Simulation summary

NaLiBe2Bi2 in P-3m1, #164 by AM05 (remark: without LO-TO splitting) -> top zone-centre optical mode 437 cm-1
α-molybdenum trioxide in Pnma, #62 by DSH -> calculated smallest direct gap 5.142 eV; vs experiment: MoO3 (orthorhombic alpha-MoO3, Pnma): smallest direct gap 3.2 eV (nanostructure, diffuse reflectance spectroscopy)